Simulation summary

- tetragonal BaS$_{6}$SnTi$_{2}$ (P4/mmm), under an applied pressure of 0.5 GPa: DFT (PBE) V/N 21.8 Å³/atom
- trigonal Ba$_{2}$FN (P$\bar{3}$m1), biaxial ε$_{∥}$ = +4.5%, (0001) plane: DFT (PBE) min. optical phonon freq. at Γ (imag. as negative) 19.19 cm^-1, average electronic part of the relative permittivity 5.778, n$_{∞}$ (orientational average) 2.404
- MoTe$_{4}$W, 2D sheet, under an in-plane biaxial strain of -0.75%: HSE06@PBE calculated min. direct gap 1.771 eV
- orthorhombic BCo (Pnma), uniaxial [100] strain of +2%: DFT (r2SCAN) (remark: doubtful) electronic density of states near the Fermi level (within about 0.2 eV) 0.209 states/eV per atom
- orthorhombic Fe$_{2}$In$_{2}$Pb$_{3}$Rh$_{2}$ (Fmmm): DFT (PBE) maximum site-projected spin moment 2.540 Bohr magnetons
- IrRuCl6, sheet, +2% uniaxial strain along a shortest lattice vector, other dimensions held: PW91 magnetic moment per atom 0.12 μB/atom
- Mo, biaxial ε$_{∥}$ = +2.4%, (001) plane: rSCAN V/N 16.1 Å³/atom [expt.: unstrained Mo (Im-3m): volume 15.58 Å³/atom (diffraction)]
- CdIn2Se4 (C2): GLLB-SC calculated energy gap 1.88 eV [expt.: CdIn2Se4 (α, P-42m): band gap 1.55 eV (indirect, photoconductivity)]
- tetragonal FeNiO$_{2}$ (P4/mmm), biaxial ε$_{∥}$ = -2.25%, (001) plane: MACE-MPA-0 (machine-learned potential) V/N 10.0 Å³/atom
- cubic BaO$_{3}$Ti (Pm$\bar{3}$m): DFT (PBEsol) (remark: doubtful: it includes the strain energy of another functional's geometry) total-energy difference E − E_C2221 -7.79 meV per atom
- rhombohedral BaCr$_{2}$O$_{8}$Sb$_{2}$ (R$\bar{3}$): DFT (r2SCAN) maximum site-projected spin moment 2.870 Bohr magnetons
- orthorhombic LaZn$_{2}$ (Imma), under biaxial strain of +1.6% in the (001) plane, other dimensions fixed: DFT (r2SCAN) mean NN distance 2.802 Å, shortest bond length from La to its first coordination sphere 3.169 Å, maximum first-shell bond length around lanthanum 3.924 Å
- tetragonal GeO$_{4}$Zr (I$\bar{4}$m2): MACE-MPA-0 (machine-learned potential) E$_{f}$ -2.54 eV atom⁻¹
- rhombohedral O$_{3}$ScY (R3c): DFT (PBEsol) V/N 12.7 Å³/atom
- Mg2Cd4S3Se3 (P3m1), at 4 GPa: DFT (r2SCAN) effective mass of electrons 0.19 m0
- Se$_{2}$Zr, 2D sheet, uniaxial ΔL/L$_{0}$ = +6% along the in-plane direction orthogonal to a shortest lattice vector: DFT (r2SCAN) CBM depth below vacuum 5.14 eV
- HfS$_{4}$Zr, 2D sheet, under an in-plane biaxial strain of +0.75%: LAK E$_{vac}$ − E$_{VBM}$ 6.89 eV
- In3Sn (I4/mmm): PET-OMat-S (machine-learned potential) G$_{VRH}$ 4.93 GPa, Young's modulus (Voigt–Reuss–Hill average) 14.19 GPa, elastic stiffness constant C$_{11}$ 40.12 GPa, elastic stiffness constant C$_{12}$ 37.65 GPa, elastic stiffness constant C$_{13}$ 36.25 GPa, elastic stiffness constant C$_{33}$ 42.05 GPa
- monoclinic Au$_{2}$O$_{3}$Sc$_{2}$Se$_{3}$ (C2), +1% uniaxial deformation along [100], cell otherwise fixed: PET-OMAD-S+D3(BJ) (machine-learned potential) ΔE vs. the undeformed cell 1.184 meV per atom, uniaxial stress (+ tensile, − compressive) 2.208 GPa
- trigonal Ge$_{2}$PbSnTe$_{5}$ (P3m1), under biaxial strain of +2% in the (0001) plane, other dimensions fixed: rev-vdW-DF2 (remark: doubtful) electronic density of states near the Fermi level (within about 0.2 eV) 0.499 states/eV per atom
- Ga2AlN3 (Cm), -1.5% biaxial strain in the (100) plane: DFT (PBE) unit cell dimension a 11.84 Å, lattice parameter b 3.140 Å, length of lattice vector c 7.455 Å, ρ 5.166 g/cc, mean NN distance 1.918 Å, shortest bond length from N to its first coordination sphere 1.895 Å
- rhombohedral Br$_{3}$Cl$_{3}$CoCr (R3): DFT (LDA) effective mass of electrons 3.38 m0
- orthorhombic GeO$_{4}$Pb (Cmmm): DFT (PBE) min. optical phonon freq. at Γ (imag. as negative) 48.05 cm^-1
- Bi-I, uniaxial [1$\bar{1}$00] strain of +3%: MACE-MPA-0 (machine-learned potential) (remark: doubtful: it relaxed to a cell whose proportions differ from the given one's by over 8%) V/N 37.0 Å³/atom [expt.: unstrained Bi (R-3m): volume 35.38 Å³/atom (diffraction)]
- rhombohedral Al$_{2}$AsP (R3m), under biaxial strain of -3.6% in the (11$\bar{2}$0) plane, other dimensions fixed: GFN1-xTB (tight binding) ΔE vs. the undeformed cell 30.93 meV per atom, mean in-plane stress (negative in compression) -6.964 GPa
- TiO2(B) (C2/m), -1.2% biaxial strain in the (010) plane: DFT (PBEsol) maximum first-shell bond length around titanium 2.094 Å, strain perpendicular to the (010) plane 0.965 %
- monoclinic Bi$_{2}$Sb$_{2}$SeTe$_{5}$ (Cm): HSE06@PBE calculated min. direct gap 0.271 eV
- rhombohedral Cd$_{6}$PbS$_{7}$ (R3m): DFT (LDA) effective mass of electrons 0.18 m0
- trigonal CHfMo (P3m1): SevenNet-l3i5 (machine-learned potential) elastic stiffness constant C$_{44}$ 78.71 GPa, Poisson's ratio (Voigt–Reuss–Hill average) 0.331, longitudinal sound velocity v$_{l}$ (polycrystalline) 5.395 km s⁻¹, polycrystalline transverse sound velocity 2.713 km s⁻¹, Debye temperature (elastic) 372.9 K
- trigonal CGe$_{3}$ (P$\bar{3}$m1): DFT (PBEsol) V/N 17.5 Å³/atom
- GaSe, sheet, -1.5% uniaxial strain in its plane, at right angles to a shortest lattice vector: DFT (PBE) mean NN distance 2.474 Å, vertical distance between the top and bottom atoms 4.830 Å, shortest bond length from Se to its first coordination sphere 2.481 Å, maximum first-shell bond length around selenium 2.492 Å, transverse in-plane strain ε$_{trans}$ 0.368 %
- CdCl$_{4}$Mg, 2D sheet, uniaxial ΔL/L$_{0}$ = +4% along the in-plane direction orthogonal to a shortest lattice vector: PET-OMAD-S+D3(BJ) (machine-learned potential) ΔE vs. the undeformed cell 6.090 meV per atom, uniaxial stress (tension positive) 1.211 N/m